When Na₃AgO in No. 221 is calculated with DFT (PBEsol), the electron effective mass m* is 0.18 m₀.

We ran DFT (PBE) on BaSrTi₂O₆ in No. 6 (+0.75% uniaxial strain along [010]) (remark: doubtful: the cells may differ in a second way, such as a distortion that only some of them made, so their differences needn't come from the stated change) and found that its electron effective mass m* is 0.58 m₀.

When orthorhombic Ag2SO4 in Fddd is calculated with DFT (LDA), the electron effective mass m* is 0.46 m₀.

We ran rSCAN on Pb3F5Cl in Cmc21 (at 4.5 GPa) (remark: doubtful) and found that its electron effective mass m* is 0.91 m₀.

We ran DFT (PBEsol) on a free-standing 2D crystal of ZrTiSn₂S₈ (+0.75% biaxial strain in its plane) and found that its electron effective mass m* is 1.02 m₀.

When TiZrGe2O8 in I-4m2 (on the lattice of HfZrGe2O8) is calculated with DFT (PBE) (remark: doubtful), the electron effective mass m* is 4.04 m₀.

When La₄LuSc₃O₁₂ in No. 2 (+3% shear strain between [010] and [100]) is calculated with DFT (PBEsol), the electron effective mass m* is 1.37 m₀.

We ran DFT (r2SCAN) on Ga3PAs2 in Cc and found that its electron effective mass m* is 0.08 m₀.

We ran DFT (PBEsol) on Ru₂Si₃ in No. 60 (+1.8% shear strain between [001] and [100]) and found that its electron effective mass m* is 1.30 m₀. Experimentally, unstrained Ru2Si3 (orthorhombic, Pbcn) has an electron mass of 3.9 m_e (derived from temperature dependence of transport, Hall mobility and Seebeck).

When Ge₃Si₃N₈ in No. 174 is calculated with GLLB-SC, the electron effective mass m* is 0.36 m₀.

We ran DFT (PBE) on LuYO₃ in No. 156 and found that its electron effective mass m* is 0.46 m₀.

When InGa₆AlN₈ in No. 8 (-1.5% uniaxial strain along [100]) is calculated with PBEsol+D3(BJ), the electron effective mass m* is 0.17 m₀.

When Ba₂CaTi₃O₉ in No. 65 is calculated with AM05, the electron effective mass m* is 0.54 m₀.

We ran DFT (LDA) on La2YLuO6 in Pm and found that its electron effective mass m* is 1.26 m₀.

We ran GLLB-SC on LiBO₂ in No. 14 and found that its electron effective mass m* is 0.66 m₀.

When Mg₅Zn₃S₄Se₄ in No. 8 (on the lattice of Cd5Zn3S4Se4) is calculated with DFT (PBEsol), the electron effective mass m* is 0.18 m₀.

When In₃GaSe₄ in No. 8 is calculated with PBE+D3(BJ), the electron effective mass m* is 0.07 m₀.

We ran DFT (PBE) on LaTaO₄ in No. 13 (on the lattice of YTaO4) and found that its electron effective mass m* is 1.55 m₀.

When YTiAl₂O₆ in No. 121 is calculated with DFT (r2SCAN), the electron effective mass m* is 1.20 m₀.

When SnSi₄C₅ in No. 156 (-3% uniaxial strain along [1-100]) is calculated with optB88-vdW, the electron effective mass m* is 0.38 m₀.

We ran BLYP on InScN₂ in No. 156 and found that its electron effective mass m* is 0.21 m₀.

We ran rev-vdW-DF2 on WMo₃O₁₂ in No. 6 (-1.5% biaxial strain in the (001) plane, other dimensions held) and found that its electron effective mass m* is 0.74 m₀.

When Pb₂ZrTiO₆ in No. 99 is calculated with DFT (r2SCAN) (remark: doubtful), the electron effective mass m* is 0.90 m₀.

We ran DFT (LDA) on ZnSn₃O₄ in No. 99 and found that its electron effective mass m* is 0.53 m₀.

We ran SCAN on Sr₂HfTiO₆ in No. 25 (-1.5% biaxial strain in the (001) plane) and found that its electron effective mass m* is 1.79 m₀.

We ran DFT (PBE) on La₂LuAlO₆ in No. 187 and found that its electron effective mass m* is 0.43 m₀.

We ran DFT (PBEsol) on In3ScAl2N6 in P31m and found that its electron effective mass m* is 0.19 m₀.

We ran LAK on SnO in Pmn21 and found that its electron effective mass m* is 0.35 m₀.

When BaSnN₂C₂S₂Cl₂ in No. 6 is calculated with DFT (PBE), the electron effective mass m* is 0.88 m₀.

We ran DFT (PBE) on GeSiO₄ in No. 164 and found that its electron effective mass m* is 0.47 m₀.

We ran r2SCAN+D3(BJ) on SrTiO₃ in No. 194 (+2.4% biaxial strain in the (0001) plane) and found that its electron effective mass m* is 0.69 m₀. In the lab, SrTiO3 (Pm-3m) shows an electron mass of 1.5 mₑ (a cyclotron mass, at a low temperature, by quantum oscillations, on electron-doped single crystals).

When Zn₄SnSiO₈ in No. 216 is calculated with DFT (PBEsol), the electron effective mass m* is 0.24 m₀.